r²SCAN+rVV10 predicts that Pb<sub>2</sub>HgS<sub>2</sub>I<sub>2</sub> (C2/m) has an average volume per atom of 31.9 Å³ per atom.
r²SCAN predicts that TlTi<sub>2</sub>SbS<sub>4</sub> (R-3m) has an average volume per atom of 21.9 Å³ per atom.
r²SCAN+rVV10 predicts that PrB<sub>2</sub>C<sub>2</sub> (P4/mbm) has an average volume per atom of 11.2 Å³ per atom. When it is measured, the volume is 11.07 Å³/atom (diffraction).
PBEsol gives SrMg<sub>2</sub>In<sub>2</sub> (I4/mmm) an average volume per atom of 27.4 Å³ per atom.
r²SCAN+rVV10 gives CsScH₃ (P6₃/mmc) an average volume per atom of 20.6 Å³ per atom.
r²SCAN gives RbSbO<sub>2</sub> (C2/c) an average volume per atom of 21.2 Å³ per atom.
r²SCAN predicts that LaB<sub>2</sub>N (Cmmm) has an average volume per atom of 12.4 Å³ per atom.
r²SCAN+U gives lithium cobalt oxide (R3m) (no spin) an average volume per atom of 8.4 Å³ per atom. When LiCoO2 (R-3m) is measured, the volume is 8.06 Å³/atom (diffraction).